Calculations on SnWO5 [Pm] (under biaxial strain of +0.8% in the (001) plane) with SevenNet-l3i5 (machine-learned potential) yield a volume of 14.5 Å³ per atom. With SevenNet-0 (machine-learned potential), we obtain for HfTiGe2Si2 [C2] (uniaxially strained by +1.6% along [001]) a volume of 16.1 Å³ per atom. With rigid-ion Morse (force field), we obtain for Sn3GeO8 [I-42m] (-1.2% biaxial strain in the (001) plane) a volume of 11.1 Å³ per atom. Calculations on Sc2FeO3S [P-6m2] with PET-OMat-S (machine-learned potential) (remark: doubtful: it relaxed to a cell whose proportions differ from the given one's by over 8%) yield a volume of 16.4 Å³ per atom. Calculations on YCo6Ge6 [P6/mmm] with GGA-PBE yield a volume of 13.6 Å³ per atom. With DFT-LDA, we obtain for Mo3ReS8 [Imm2] (uniaxially strained by -2.4% along [100]) a volume of 16.4 Å³ per atom. Calculations on HfTi [R-3m] with PET-OMAD-S (machine-learned potential) yield a volume of 19.2 Å³ per atom. With GGA-PBEsol, we obtain for CuRuSeTe [R3m] a volume of 18.0 Å³ per atom. With r²SCAN, we obtain for InGaP2 [P3m1] (under biaxial strain of -1.5% in the (0001) plane) a volume of 22.4 Å³ per atom. With GGA-PBEsol, we obtain for Sc3RuIr2P3 [Amm2] (under biaxial strain of +1% in the (010) plane) a volume of 14.9 Å³ per atom. With EAM (force field), we obtain for Fe6CoPt [P4/mmm] (under biaxial strain of +0.8% in the (100) plane) a volume of 11.6 Å³ per atom. Calculations on silicon carbide [P3m1] (under biaxial strain of -3% in the (10-10) plane) with GGA-PBE yield a volume of 10.0 Å³ per atom. When unstrained SiC (R3m) is measured, the volume is 10.33 Å³/atom (diffraction).